Calculated properties

We ran r²SCAN+rVV10 on MoSTe (space group R3m) ((0001) biaxial strain, ε = +2%) and found that its calculated smallest direct gap is 1.309 eV.
We ran evGW0@r²SCAN on Al5Bi2AsSb2 (space group R3m) and found that its calculated smallest direct gap is 0.770 eV.
When monoclinic hafnia is calculated with DD-RSH-CAM, the calculated smallest direct gap is 6.754 eV. In the lab, it shows a smallest direct gap of 5.61 eV (monoclinic, powder, 300 K, diffuse reflectance).
We ran M08-HX on Al3As2Sb (space group Imm2) (+4.5% biaxial strain in the (010) plane) and found that its calculated smallest direct gap is 3.704 eV.
When SrSb2HfO6 (space group R3) is calculated with BLYP, the calculated smallest direct gap is 3.682 eV.
We ran DFT-LDA on As2O3 (arsenic(III) oxide) (space group P31c) (at p = 10 GPa) and found that its calculated smallest direct gap is 2.316 eV. Measurements on As2O3 (monoclinic, P21/c) at ambient pressure find a band gap of 4.0 eV.
We ran DD-RSH-CAM on ScZnAlO4 (scandium zinc aluminum oxide) (space group R3m) (+2.4% uniaxial strain parallel to [0001]) and found that its calculated smallest direct gap is 6.465 eV.
When ScInGaN3 (scandium indium gallium nitride) (space group P3m1) is calculated with QSGW, the calculated smallest direct gap is 3.146 eV.
When Al4N3P (space group P-43m) ((001) biaxial strain, ε = +2.25%) is calculated with HSE06 hybrid DFT, the calculated smallest direct gap is 0.614 eV.
When MgHg2Zn2Te5 (space group R3m) is calculated with DD-r²SCANH+SOC, the calculated smallest direct gap is 0.906 eV.
When 4H-silicon carbide is calculated with B1WC, the calculated smallest direct gap is 4.419 eV. In the lab, SiC (3C, F-43m) shows a smallest direct gap of 6.0 eV (298 K).
When CdZn2Se3 (cadmium zinc selenide) (space group P3m1) (at p = 1.5 GPa) is calculated with r²SCANh, the calculated smallest direct gap is 1.976 eV.